First-principles data

Within phonons alone in r2SCAN, at 300 K, LiSc2Zn4Al in P4/mmm is found to have a mean free path of conduction electrons at room temperature with the r2SCAN meta-GGA of 9.9 nm. BaCuO2(O2) in P-1 was studied in r2SCAN+U, where its V/N equals 15 Å3/atom. Within r2SCAN+rVV10, the (116) surface of chalcopyrite CdGeAs2 in I-42d is found to have a surface energy of 0.8 J m⁻². Within PBEsol, NiAlSi in F-43m is found to have an electron-phonon resistivity at 300 K of 7 uOhm cm. Within r2SCAN+rVV10, at 300 K with vibrations, AlSb in F-43m is found to have a mean atomic volume at room temperature (r²SCAN, lattice vibrations included) of 29.36 Å3/atom. Experiment gives it a volume of 28.86 Å³/atom (diffraction). CdSb2 in P41212 was studied in r2SCAN+rVV10, where its E_f equals 0.0 eV per atom. Within r2SCAN, the (20-21) surface of Ti3Al in P63/mmc is found to have a vacuum work function of 4.1 eV. Cu2ZnAl in P-3m1 was studied in r2SCAN, where its minimum over directions of the r2SCAN phonon-limited resistivity ρ at room temperature equals 4.77 uOhm cm, its ratio of the largest to the smallest principal resistivity calculated with r2SCAN equals 1.39, its phonon contribution to the resistivity at 77 K (Ziman formula, r2SCAN meta-GGA) equals 0.82 uOhm cm, its phonon-limited temperature coefficient of resistivity α (r2SCAN, 300 K) equals 0.368 % per K, its Drude relaxation time at room temperature (r2SCAN) equals 18.2 fs and its intraband plasma energy at the r2SCAN level equals 7.14 eV. Within r2SCAN, In3GaTeSe3 in R3m is found to have an E_f of -0.6 eV per atom. Ag2BeSiTe4 in I-4 (temperature: 600, bands: hse06, carriers: electrons, doping: 19) was studied in r2SCAN's bands fitted to HSE06's (with spin-orbit coupling), where its band gap used in the calculation (HSE06 with spin-orbit coupling) equals 1.60 eV. ZnTiWO6 in P21 was studied in r2SCAN, where its V/N equals 12 Å3/atom. CsCuO in I4/mmm (temperature: 300) was studied in Boltzmann equation in the hybrid HSE06, where its mean phonon thermal conductivity at room temperature from Boltzmann transport with the HSE06 hybrid functional equals 0.84 W/(m K), its lattice thermal conductivity along the least conductive direction at room temperature (BTE, HSE06) equals 0.83 W/(m K), its lattice thermal conductivity anisotropy ratio κ_max/κ_min at room temperature (BTE, HSE06) equals 1.06, its average phonon linewidth-to-frequency ratio at room temperature from the Boltzmann transport equation with HSE06 equals 4.60 % and its κ_C/(κ_P + κ_C) at room temperature (phonon BTE, HSE06) equals 18.00 %. Within r2SCAN, ScCoB4 in Cmmm is found to have a mass per unit volume of 4.76 g/cm³, a cohesive energy per atom of 6.21 eV per atom and a density of states at the Fermi level of 0.264 per eV per atom. SrAc2O4 in I-42d was studied in r2SCAN, where its high-frequency dielectric constant equals 4.31, its lowest zone-center optical phonon frequency equals 57 cm⁻¹, its wavenumber of the highest vibrational mode at the Brillouin zone center with TO–LO splitting equals 490 cm⁻¹ and its mean polar phonon frequency equals 150 cm⁻¹. Within Boltzmann equation in PET-MAD, on a structure that the potential relaxed and DFT didn't, Pt3TiO8 in P63mc (temperature: 300, grain: 50) is found to have a κ_l,avg (grain size 50 nm, 300 K, MLIP-BTE) of 7.03 W/(m K). Within r2SCAN+rVV10, Cs6TaVTe8 in Pmn21 is found to have an E_f of -1.0 eV per atom.